Calculated properties

We ran DFT-r2SCAN on IrSiGe [Pmn21] and found that its atomic volume is 16.4 Å3/atom. When ScAgSn [Imm2] (on the lattice of ScAgGa) is calculated with DFT-HSE06, the near-Fermi-level density of states (DOS, window half-width ≈ 0.4 eV) is 0.424 states/eV per atom and the highest Γ-point phonon frequency of the simulation cell is 267.5 cm⁻¹. We ran DFT-PBEsol on CaLaNS [#160] and found that its min. optical phonon freq. at Γ (imag. as negative) is 115.8 cm⁻¹, its direction-averaged optical dielectric constant is 7.074, its Tr(κ$_L$)/3 at room temperature is 5.339 W/m-K, its lattice contribution to the thermal conductivity normal to the c axis at room temperature is 5.511 W/m-K, its c-axis κ$_{lat}$ at room temperature is 4.995 W/m-K and its isotopically pure lattice thermal conductivity κ$_{pure}$ at room temperature, averaged over x, y and z is 5.361 W/m-K. We ran BLYP+SOC on ScTi$_2$Co$_3$ [#123] and found that its near-Fermi-level density of states (DOS, window half-width ≈ 0.4 eV) is 1.006 states/eV per atom. When CdZn3TeSe3 [Pm] is calculated with DFT-PBEsol (remark: doubtful), the hole conductivity effective mass (directional harmonic mean) is 0.188 m_0. We ran DFT-PBEsol on HfAlC$_2$ [#123] and found that its near-Fermi-level density of states (DOS, window half-width ≈ 0.2 eV) is 0.599 states/eV per atom, its average Fermi velocity is 4.376 10⁵ m/s, its polycrystalline shear modulus in the Voigt-Reuss-Hill approximation is 113.6 GPa, its Young's modulus (Voigt–Reuss–Hill average) is 288.1 GPa, its c$_{11}$ is 387.4 GPa and its c$_{12}$ is 143.0 GPa. When 1T-hafnium(IV) sulfide ((0001) biaxial strain, ε = +1.5%) is calculated with B3PW91, the theoretical VBM–CBM gap is 2.43 eV. Measurements on unstrained HfS2 (1T octahedral layered, P-3m1) find a band gap of 1.96 eV. We ran HSE06+D3(BJ) on 1T-tantalum(IV) telluride [#164] and found that its atomic volume is 24.4 Å3/atom. When TaTe2 (C2/m) is measured, the volume is 26.32 Å³/atom (diffraction). We ran DFT-PBEsol on Ti$_2$Ta$_5$W [#5] and found that its near-Fermi-level density of states (DOS, window half-width ≈ 0.4 eV) is 1.307 states/eV per atom, its polycrystalline shear modulus in the Voigt-Reuss-Hill approximation is 62.98 GPa, its Young's modulus (Voigt–Reuss–Hill average) is 170.2 GPa, its highest Γ-point phonon frequency of the simulation cell is 232.0 cm⁻¹, its TiW$_3$–TiTa$_3$ mixing energy (Immm endmembers as reference) is -12.67 meV/atom and its ν (Hill average) is 0.351. We ran vdW-DF3-opt2 on Cu$_2$CdSiSe$_2$Te$_2$ [#42] and found that its formation energy per atom is -0.21 eV per atom. When Ta$_2$V$_3$ [#69] (at p = 8 GPa) is calculated with DFT-r2SCAN (remark: without LO-TO splitting), the highest-frequency Γ mode without LO–TO splitting is 268 cm⁻¹. When LiPtGa$_2$ [#225] is calculated with DFT (LDA), the near-Fermi-level density of states (DOS, window half-width ≈ 0.2 eV) is 0.222 states/eV per atom and the average Fermi velocity is 10.81 10⁵ m/s. We ran DFT-PBEsol on Sc$_3$N$_2$ [#164] and found that its near-Fermi-level density of states (DOS, window half-width ≈ 0.2 eV) is 0.304 states/eV per atom, its polycrystalline shear modulus in the Voigt-Reuss-Hill approximation is 79.02 GPa, its Young's modulus (Voigt–Reuss–Hill average) is 197.0 GPa, its c$_{11}$ is 306.4 GPa, its c$_{12}$ is 74.86 GPa and its c$_{13}$ is 46.75 GPa. We ran PET-MAD-S 1.6 (machine-learned potential) on Li$_2$PbGeS$_3$Se [#8] and found that its atomic volume is 21.8 Å3/atom. When CaYIr$_2$ [#123] is calculated with BLYP (remark: doubtful: it includes the strain energy of another functional's geometry), the formation energy per atom is -0.71 eV per atom. We ran DFT-HSE06 on SrMgF$_4$ (strontium magnesium tetrafluoride) [#88] and found that its min. optical phonon freq. at Γ (imag. as negative) is 84.70 cm⁻¹.